{"compound": "ScGe2", "space_group": "Cmcm", "system": "axes c < a < b", "method": "r2SCAN", "a-axis lattice constant [angstrom]": 3.866, "b-axis lattice constant [angstrom]": 15.066, "lattice parameter c [angstrom]": 3.787}
{"compound": "anatase TiO2 supercell of 16 formula units containing 3 substitutional Ga (Ti site) and 1 interstitial Ga", "system": "relaxed to zero stress, lowest-energy configuration sampled, SG P1, axes as in ideal anatase, a ≤ b", "method": "PBEsol", "remark": "not checked against measurements", "cell parameter a [angstrom]": 3.807, "b lattice parameter [angstrom]": 3.820, "lattice parameter c [angstrom]": 9.494, "cell volume per formula unit [Å3]": 34.51, "greatest deviation of any interaxial angle from 90° [degrees]": 0.1}
{"compound": "magnesium-doped wurtzite ZnO (66.7% of cation sites)", "system": "(0001) film, εxx = εyy = +1%, single SQS cell (Mg32Zn16O48)", "method": "r2SCAN", "remark": "not checked against measurements", "unit-cell parameter a [angstrom]": 3.296, "lattice constant c [angstrom]": 5.055}
{"compound": "planar-constrained hexagonal h-Al0.67Sc0.33N with 8.33% of the cations replaced by Y", "system": "fully relaxed Al28Sc16Y4N48 supercell, one special quasi-random structure", "method": "LDA", "remark": "not checked against measurements", "unit-cell parameter a [angstrom]": 3.463, "lattice constant c [angstrom]": 4.320}
{"compound": "wurtzite AlN with 8.33% Ca and 8.33% Zr on the cation sublattice", "system": "(0001) film, εxx = εyy = -3%, single SQS cell (Al40Ca4Zr4N48)", "method": "LDA", "remark": "not checked against measurements", "unit-cell parameter a [angstrom]": 3.093, "lattice constant c [angstrom]": 5.129}
{"compound": "Mg:ZnO (layered hexagonal, held planar, 50 cat.% Mg, full dopant columns along [0001])", "system": "σ = 0, Zn24Mg24O48 supercell", "method": "r2SCAN+rVV10", "remark": "not checked against measurements", "unit-cell parameter a [angstrom]": 3.459, "lattice constant c [angstrom]": 4.269}
{"compound": "polar orthorhombic (Pca21) HfO2 with Gd on 6.25% of the cation sites and Nb on 6.25% of the cation sites", "system": "stress-free, one quasi-random Hf28Gd2Nb2O64 cell", "method": "PBEsol", "remark": "not checked against measurements", "unit-cell parameter a [angstrom]": 5.241, "unit-cell parameter b [angstrom]": 5.036, "lattice constant c [angstrom]": 5.058}
{"compound": "wurtzite AlN with 4.17% Zn and 4.17% Sn on the cation sublattice", "system": "fully relaxed Al44Zn2Sn2N48 supercell, one special quasi-random structure", "method": "r2SCAN+rVV10", "remark": "not checked against measurements", "unit-cell parameter a [angstrom]": 3.125, "lattice constant c [angstrom]": 5.014}
{"compound": "Zn-doped rocksalt Al0.75Sc0.25N with 12.5% cation substitution and charge-compensating vacancies on 4.17% of the nitrogen sites", "system": "fully relaxed Al30Sc12Zn6N46 supercell, one special quasi-random structure", "method": "r2SCAN", "remark": "not checked against measurements", "unit-cell parameter a [angstrom]": 4.213}
{"compound": "(Sr, Ti) co-doped layered hexagonal GaN with 12.5% Sr and 12.5% Ti on the cation sites, layers held flat", "system": "fully relaxed Ga36Sr6Ti6N48 supercell, one special quasi-random structure", "method": "r2SCAN+rVV10", "remark": "not checked against measurements", "unit-cell parameter a [angstrom]": 3.442, "lattice constant c [angstrom]": 4.720}
{"compound": "OsZrGe", "space_group": "P-62m, No. 189", "method": "r2SCAN", "a-axis lattice constant [angstrom]": 6.728, "lattice parameter c [angstrom]": 3.815}
{"compound": "wurtzite AlN co-doped with 12.5% Mg and 12.5% Zr on the cation sublattice, with the dopants restricted to every other basal plane", "system": "σ = 0, Al36Mg6Zr6N48 supercell", "method": "PBEsol", "remark": "not checked against measurements", "unit-cell parameter a [angstrom]": 3.206, "lattice constant c [angstrom]": 5.066}
{"compound": "planar-constrained hexagonal h-Al0.75Sc0.25N with 8.33% of the cations replaced by Ga", "system": "fully relaxed Al32Sc12Ga4N48 supercell, one special quasi-random structure", "method": "r2SCAN+rVV10", "unit-cell parameter a [angstrom]": 3.397, "lattice constant c [angstrom]": 4.280}
{"compound": "polar orthorhombic (Pca21) Hf0.75Zr0.25O2 with Al on 12.5% of the cation sites and compensating vacancies on 3.12% of the O sites", "system": "stress-free, one quasi-random Hf21Zr7Al4O62 cell", "method": "LDA", "remark": "not checked against measurements", "unit-cell parameter a [angstrom]": 5.190, "unit-cell parameter b [angstrom]": 4.945, "lattice constant c [angstrom]": 4.989}
{"compound": "Ir3Hf", "space_group": "Pm-3m, No. 221", "measured": "a = 3.926 Å (diffraction)", "method": "RPBE", "a-axis lattice constant [angstrom]": 3.9875}
{"compound": "scandium trialuminide", "space_group": "Pm-3m, No. 221", "system": "L12 structure", "measured": "a = 4.104 Å (cubic)", "method": "r2SCAN", "a-axis lattice constant [angstrom]": 4.083}